According to PBEsol, Fe2SnPb [Imm2] has a formation energy of 0.16 eV per atom.

According to r²SCAN, Ti3Mn2Fe [P4/mmm] (-3% biaxial strain in the (001) plane) (remark: doubtful) has a net magnetic moment of 0.26 μB per atom.

In the lab, CuSeO3 (Pnma) shows a saturation moment per atom of 0.16 μB (powder, SQUID magnetometry in 1 T). At the HSE03 level, CuSeO3 [P-1] (remark: not the ground state) shows a net magnetic moment of 0.20 μB per atom.

At the PBEsol level, Co3Fe2Mn [P4/mmm] (-2.4% isotropic strain within the (110) plane) (remark: without LO-TO splitting) shows a highest zone-center phonon frequency of 322 cm⁻¹.

At the GFN1-xTB (tight binding) level, In7PAs6 [R3m] (pressure: 2 GPa) shows a volume of 26.9 Å³ per atom.

According to MACE-MPA-0 (machine-learned potential), Nb3CN2 [Amm2] has a volume of 11.8 Å³ per atom.

At the rVV10 level, Zr3S4Te2 [P3m1] shows a formation energy of -1.41 eV per atom.

At the r²SCAN level, LaPbSbO6 [P312] (at 5 GPa) (remark: without LO-TO splitting) shows a highest zone-center phonon frequency of 683 cm⁻¹.

According to r²SCAN, Mo2GaInO8 [P-3m1] has a computed band gap of 3.39 eV.

In experiments on CaCO3 (R-3c) at ambient pressure, the transverse speed of sound is 3.44 km/s (from the bulk and shear moduli). In experiments on CaCO3 (calcite, R-3c) at ambient pressure, the C33 is 79.7 GPa (single crystal), the C44 is 34.2 GPa (single crystal, 298 K), the Poisson's ratio is 0.31, the longitudinal speed of sound is 6.609 km/s (298 K, Hill average of single-crystal stiffnesses, ultrasonic pulse) and the Debye temperature is 498.6 K (single crystal, 298 K, from elastic constants, Hill average from single-crystal elastic constants, ultrasonic pulse). At the PBEsol level, calcite (CaCO3) (pressure: 5 GPa) shows an elastic constant C33 of 100.9 GPa, an elastic constant C44 of 40.18 GPa, a Poisson's ratio (Hill average) of 0.353, a longitudinal speed of sound in a polycrystal of 7.184 km/s, a transverse speed of sound in a polycrystal of 3.422 km/s and an elastic Debye temperature of 507.5 K.

At the vdW-DF3-opt1 level, ZrTa2Mo [P4/mmm] shows a density of states within about 0.2 eV of the Fermi level of 1.200 states/eV per atom and a mean Fermi velocity of 4.114 10⁵ m/s.

At the r2SCAN+rVV10 level, TlTeH [P-1] (+1.6% isotropic strain within the (100) plane) shows a computed smallest direct gap of 0.700 eV.

According to r²SCAN, Ba2AuAs [Fm-3m] has a lattice constant a of 7.978 Å, a density of 7.150 g/cm³, a mean distance to the nearest neighbour of 3.454 Å and a shortest distance from Au to another atom of 3.454 Å.

At the PBEsol level, WV3C4 [Pmm2] (remark: doubtful) shows an electron-phonon coupling constant λ of 1.053 and an electrons' mean free path at 300 K of 1.471 nm.

According to PET-OMAD-S+D3(BJ) (machine-learned potential), Cd3STe2 [Imm2] (-3% biaxial strain in (001), no Poisson relaxation) has a lowest optical phonon at the zone centre (negative if imaginary) of 14.53 cm⁻¹.

At the PET-MAD-S 1.6 (machine-learned potential) level, AgCd3Ba2Ge4 [C222] shows a bulk modulus of 51 GPa.

At the LDA level, Al2Fe3Si [P4/mmm] (remark: doubtful: the result may owe much to the strain of another method's geometry) shows a net magnetic moment of 0.22 μB per atom.

At the PET-MAD-S 1.6 (machine-learned potential) level, CuAlGaS3Br [Cm] shows a transverse speed of sound in a polycrystal of 2.613 km/s and an elastic Debye temperature of 311.1 K.

According to MS2, PbCl3 [Fm-3m] (remark: doubtful: it includes the strain energy of another functional's geometry) has a formation energy of -0.77 eV per atom.

According to HSE06, ZrSi2N4 [R3m] (constrained to the ZrGe2N4 lattice) has a computed band gap of 2.84 eV.

According to HSE06, MoZr5 [C2/m] has a density of states within about 0.2 eV of the Fermi level of 0.909 states/eV per atom, a shear modulus (Hill average) of 47.92 GPa, a Young's modulus (Hill average) of 123.6 GPa, a Poisson's ratio (Hill average) of 0.289, a longitudinal speed of sound in a polycrystal of 4.819 km/s and a transverse speed of sound in a polycrystal of 2.623 km/s.

At the rVV10 level, VTaCSi [P-3m1] shows a density of states within about 0.2 eV of the Fermi level of 0.467 states/eV per atom.

At the r²SCAN level, In3Hg2CdSb3S3 [Cm] shows a highest zone-centre vibration of the computed cell of 285.6 cm⁻¹ and an energy of mixing from CdInSbS and HgInSbS in the R3m structure of -1.798 meV/atom.

According to PET-OMat-S (machine-learned potential), ScSeH [P-6m2] has a volume of 14.0 Å³ per atom.

According to PET-OMAD-S (machine-learned potential), RuMoTi2 [Fm-3m] has a formation energy of -0.39 eV per atom.

According to MS0, Pt2Nb [P6/mmm] (pressure: 12 GPa) has a density of states within about 0.2 eV of the Fermi level of 1.124 states/eV per atom and a mean Fermi velocity of 4.518 10⁵ m/s.

At the PET-OMAD-S (machine-learned potential) level, AlBNP [P3m1] (-1.5% biaxial strain in the (0001) plane) shows an energy relative to the unstrained cell of 6.723 meV/atom and a mean in-plane stress, positive in tension of -6.475 GPa.

According to HSE06, Ti2SiN [R-3m] has a volume of 12.3 Å³ per atom.

At the PBEsol level, Au4Sn3GeAs4 [P1] shows a volume of 23.5 Å³ per atom.

At the HSE06 level, InTa3 [P4/mmm] (uniaxial strain ∥ [001]: +2.4%) shows a computed band gap of 0.00 eV.

At the PET-MAD-S 1.6 (machine-learned potential) level, GaInAlBSb4 [Pm] shows a shear modulus (Hill average) of 32.27 GPa, a Young's modulus (Hill average) of 81.06 GPa, a highest zone-centre vibration of the computed cell of 501.1 cm⁻¹, a Poisson's ratio (Hill average) of 0.256, a Vickers hardness (empirical estimate) of 4.873 GPa and a longitudinal speed of sound in a polycrystal of 4.271 km/s.

At the rev-vdW-DF2 level, Zn5Pd [P2/m] shows a density of states within about 0.4 eV of the Fermi level of 0.245 states/eV per atom.